| Compound | Symmetry | Theory | Remark | Result | experimental value |
|---|---|---|---|---|---|
| Au₅GeSb₄ | I4/mmm | r²SCAN | - | CIELAB lightness 91; CIELAB a* 1; b* (CIELAB color) -1; CIELAB chroma C* 2 | - |
| cubic indium nitride | - | r²SCAN | - | average volume of indium atoms by Bader partitioning 15.6 Å3; average volume of nitrogen atoms by Bader partitioning 15.6 Å3 | - |
| Nb₂RuGa₃ | P6₃/mmc | r²SCAN | - | wavelength at the reflectance minimum 460 nm; dip reflectance 49 % | - |
| VFe₁₁Si₄ | R3̄m | r²SCAN | metallic, and in good metals electrons carry most of the heat | bulk-to-shear modulus ratio 2.04; longitudinal sound velocity vL 6.21 km s⁻¹; vt 3.38 km s⁻¹; average elastic wave velocity vm 3.77 km s⁻¹; Debye temperature TD 503 K; amorphous limit of the lattice thermal conductivity 1.5 W/(m·K) | - |
| Ag₂MgSbS₄ | I4̄ | r²SCAN+rVV10 | - | Bader partial charge averaged over Ag sites 0.43 e; Bader partial charge averaged over Mg sites 1.67 e; Bader partial charge averaged over Sb sites 1.36 e; Bader partial charge averaged over S sites -0.97 e | - |
| CsPdCl₃ | Pm3̄m | r²SCAN+rVV10 shifted to the HSE06 gap | - | optical absorption coefficient for vertical transitions at a wavelength of 589 nm 0.00 per μm; ideal PCE at 0.5 μm absorber thickness (direct transitions only) 11.0 % | - |
| Co₄B₆O₁₃ | I4̄3m | r²SCAN+U | - | electron occupation of the 3d subshell per cobalt atom 7.2; centre of gravity of the occupied Co 3d states with respect to the top of the valence band -2.38 eV; electron occupation of the 2p subshell per boron atom 1.1; centre of gravity of the occupied B 2p states with respect to the top of the valence band -6.43 eV; electron occupation of the 2p subshell per oxygen atom 5.0; centre of gravity of the occupied O 2p states with respect to the top of the valence band -3.96 eV | - |
| Ti₄Rh₃Ir | P4/mmm | r²SCAN | - | ΔHf -0.8 eV per atom | - |
| CaYPt₂ | Amm2 | r²SCAN | - | 450 nm reflectance 47 %; 550 nm reflectance 52 %; 633 nm reflectance 49 %; 650 nm reflectance 48 % | - |
| Ba₂SnAsP | P2₁/m | r²SCAN+rVV10 shifted to the HSE06 gap | - | static index of refraction (electronic only) 3.54; ε∞ 12.5; n at 589 nm 3.98; static electronic birefringence 0.615; Δn at 589 nm 1.030; photon energy hν at the 1 per micron onset of direct absorption 0.64 eV | - |
| AgTeCl | C2/m | r²SCAN+rVV10 | - | CIELAB lightness 57; CIELAB a* -6; b* (CIELAB color) 10; CIELAB chroma C* 12 | - |
| Y₅Ga₂B₈ | P4/mbm | r²SCAN | - | Bader partial charge averaged over Y sites 1.63 e; Bader partial charge averaged over Ga sites -1.53 e; Bader partial charge averaged over B sites -0.63 e | - |
| dehydroxylated pyrophyllite (Al2Si4O11) | P-1 | GW (G0W0@r²SCAN) | - | calculated band gap 8.0 eV | - |
| Ni3Cu4Zn | C2/m | r²SCAN | - | volume per atom 11 Å³ per atom | - |
| Ba₄PdBi₂Sb₂ | C2/m | r²SCAN+rVV10 | - | me* 0.79 m_e | - |
| Na₂Bi(AsO₄)(CO₃) | P2₁/m | r²SCAN | - | Bader partial charge averaged over Na sites 0.91 e; Bader partial charge averaged over Bi sites 2.00 e; Bader partial charge averaged over C sites 2.34 e; Bader partial charge averaged over As sites 2.79 e; Bader partial charge averaged over O sites -1.28 e | - |
| Pr2O2Se | P-3m1 | r²SCAN | - | bulk-to-shear modulus ratio 1.90; longitudinal sound velocity vL 5.25 km s⁻¹; vt 2.92 km s⁻¹; average elastic wave velocity vm 3.25 km s⁻¹; Debye temperature TD 356 K; amorphous limit of the lattice thermal conductivity 0.83 W/(m·K) | - |
| NaLiIn₂I₄ | P2/m | HSE | - | calculated direct band gap 2.81 eV; calculated band gap including spin-orbit coupling 2.05 eV; calculated spin-orbit-corrected direct band-gap energy 2.70 eV | - |
| Hf₄PdGa₃ | Pmm2 | r²SCAN | - | ΔHf -0.6 eV per atom | - |
| LaMg₂InSn | I4mm | r²SCAN | - | In–Sn nearest-neighbor distance 2.79 Å; Mg–In nearest-neighbor distance 2.86 Å; La–Sn nearest-neighbor distance 3.51 Å | - |
| K₂PtO₂ | Cmc2₁ | r²SCAN | - | calculated spin-orbit-corrected direct band-gap energy 2.23 eV | - |
| Y₃BBi | Cmmm | r²SCAN+rVV10 | - | Y–B nearest-neighbor distance 2.50 Å; Y–Bi nearest-neighbor distance 3.42 Å | - |
| C₁₀H₁₂CdN₄O₄ | P1̄ | r²SCAN+rVV10 | - | volume per atom 10 Å³ per atom | volume 10.88 Å³/atom (298 K, diffraction) |
| Y₂SnP | R3̄m | r²SCAN+rVV10 | - | wavelength at the reflectance minimum 540 nm; dip reflectance 37 % | - |